{"compound": "ZnS", "space_group": "P63mc", "method": "DFT (PBEsol)", "cell volume per atom [A^3/atom]": 19, "measured": "volume 19.78 Å³/atom (16-layer polytype, diffraction)"}